Simulation summary

Formula; Symmetry; System; Theory; Remark; Result; experiment
ZnSc2N2F2; F-43m, no. 216; -; DFT-PBE; -; "density 3.918 g/cm³; mean distance to the nearest neighbour 2.074 Å; lattice constant a 9.087 Å; mean distance from Zn to its 4 nearest neighbours 2.105 Å"; -
GeO2; P63/mmc; -; DFT-PBE; -; "density 2.651 g/cm³; mean distance to the nearest neighbour 1.746 Å; lattice constant a 5.702 Å; lattice constant c 9.309 Å; mean distance from Ge to its 4 nearest neighbours 1.746 Å"; GeO2 (α, tetragonal, P42/mnm): density 6.239 g/cm³ (293 K)
Al2CO; P-6m2; neutral C vacancy, 32-atom cell; WC; doubtful: the moment doesn't fit the electron count, so bands are partly filled on this k-mesh; "net spin moment of the cell 1.025 μB; largest spin moment on one atom 0.167 μB"; -
(11-20)-oriented NaYAsBr surface; R3m, no. 160; 12.4 Å film; HSE06@PBE; -; calculated smallest direct gap 2.375 eV; -
W2SSe3; C2/m, no. 12; two-dimensional crystal, 2 layers; r2SCAN+D3(BJ); -; "mean distance to the nearest neighbour 2.468 Å; height between the outermost atoms 9.977 Å; mean spacing of the layers 6.554 Å"; -
rock-salt RbBr; Fm-3m; (110) surface, 14.9 Å film; DFT-PBE; -; ionization potential 5.45 eV; -
Sb2SSeTe; R3m; sheet, 2 layers; DFT (LDA); doubtful; electron affinity 4.37 eV; -
WSiC2; P63mc; -; PET-OMAD-S (machine-learned potential); -; bulk modulus 225 GPa; -
Y2ScInN4; I4/mmm, no. 139; -; DFT-PBE; -; "lattice constant a 4.768 Å; lattice constant c 9.589 Å; density 5.997 g/cm³; mean distance to the nearest neighbour 2.331 Å; shortest distance between two atoms 2.240 Å"; -
2H-WSSe; -; two-dimensional crystal, 3 layers; HSE06@PBE; -; calculated band gap 0.85 eV; WSSe (P3m1): optical gap 1.84 eV (film, 1 layer, photoluminescence band centre)
MoSSe; P63mc, no. 186; two-dimensional crystal, 1 layer; r2SCAN+rVV10; -; hole mass (harmonic mean over directions) 0.639 m_e; -
Cu2Ni3Sn2; C2/m, no. 12; -; MACE-MPA-0 (machine-learned potential); -; bulk modulus 85 GPa; -
(10-10)-oriented HfZr2N3 surface; P-3m1, no. 164; 11.1 Å film; r2SCAN+SOC; doubtful: it includes the strain energy of another functional's geometry; surface energy 2.54 J/m²; -
TiSeTe; P3m1, no. 156; two-dimensional crystal, 2 layers; DFT (LDA); doubtful; work function 5.07 eV; -
β-pyrochlore CsOs2O6; -; -; rev-vdW-DF2; doubtful: the average over energy may be far from the value at the Fermi level itself, and can even change the other way; density of states within about 0.4 eV of the Fermi level 0.607 states/eV per atom; -
TiTaO4; Cmmm; (010) surface, 10.1 Å film; DFT-PBEsol; -; net magnetic moment 0.12 μB per atom; -
(100)-oriented HfNi2GaAs surface; I4mm, no. 107; 5.7 Å film; DFT-PBEsol; doubtful: it includes the strain energy of another functional's geometry; surface energy 1.81 J/m²; -
Mg2Zn3O5; Imm2, no. 44; -; DFT-PBEsol; -; volume 11.9 Å³ per atom; -
SrCa3O4; C2/m; (010) surface, 8.6 Å film; DFT-PBEsol; -; ionization potential 3.42 eV; -
Bi2SSeTe; R3m, no. 160; two-dimensional crystal, 2 layers; PBE+D3; doubtful; ionization potential 5.79 eV; -
Ti3MnO8; P63mc, no. 186; neutral Mn-on-Ti antisite defect (Mn(Ti)), 24-atom cell; PW91; -; "net spin moment of the cell 9 μB; largest spin moment on one atom 2.765 μB"; -
TaWB2; R-3m, no. 166; neutral C interstitial defect (C(i)), 28-atom cell, from the pure elements; DFT-PBE; -; formation energy 2.18 eV; -
zinc-blende boron antimonide; -; -; DFT-PBEsol; -; lattice constant a 5.233 Å; -
La4S3OTe2; C222, no. 21; -; DFT-PBEsol; -; "density 5.579 g/cm³; mean distance to the nearest neighbour 2.758 Å; lattice constant a 6.294 Å; lattice constant b 13.74 Å; lattice constant c 6.352 Å; mean distance from O to its 4 nearest neighbours 2.465 Å"; -
HfSSe; P21/m; sheet, 1 layer; PBE+D3(BJ); -; electron affinity 5.03 eV; -
(110)-oriented Pb4SSe3 surface; P4/mmm, no. 123; 12.1 Å film; DFT-HSE06; doubtful: the k-points may have missed a band edge, or a crossing of bands; electron affinity 3.13 eV; -
Al3GaSb3As; R3m, no. 160; -; PET-OMAD-S (machine-learned potential); -; formation energy -0.17 eV per atom; -
Ti4AgCu; P4/mmm; (110) surface, 8.2 Å film; DFT-PBEsol; -; surface energy 2.12 J/m²; -
fcc lanthanum; Fm-3m, no. 225; neutral O interstitial defect (O(i)), 36-atom cell; DFT (LDA); -; density of states within about 0.4 eV of the Fermi level 1.461 states/eV per atom; -
MgZnTe2; P3m1, no. 156; In substitutional on Zn (In(Zn)), under -0.8% of biaxial strain in the (0001) plane, 25% In; DFT-PBEsol; -; "lattice constant a 4.365 Å; lattice constant c 7.528 Å; mean distance from the doped site to its 4 nearest neighbours 2.905 Å; change in volume per atom 2.535 %"; -
YAlO3 (yttrium orthoaluminate); Imma, no. 74; neutral Al-on-Y antisite defect (Al(Y)), 40-atom cell; DFT-PBEsol; -; "mean outward shift of the defect site's first shell of neighbours -0.275 Å; largest shift of a host atom 0.521 Å"; -
(110)-oriented chalcopyrite copper indium diselenide surface; -; 8.3 Å film; PBE+D3; -; electron affinity 4.18 eV; CuInSe2 (chalcopyrite, I-42d): electron affinity 4.58 eV (300 K)